When Rh (Fm-3m) is measured, the volume is 13.75 Å³/atom (diffraction). When elemental rhodium is calculated with r²SCAN+rVV10, the volume per atom is 13.7 Å³ per atom.